{"formula": "ZrN", "case": "film, in (10-10) orientation,, about 11 Å thick", "xc": "r²SCAN", "calculated band gap [eV]": 0.00}
{"formula": "hexagonal SnNaP", "sg": "P63mc", "case": "(11-20) surface, 5.9 Å film", "xc": "PBE0@PBE", "calculated band gap [eV]": 2.13, "expt.": "bulk SnNaP (P63mc): optical gap = 0.95 eV (from a Tauc plot for an indirect gap, at an unstated temperature, by diffuse reflectance)"}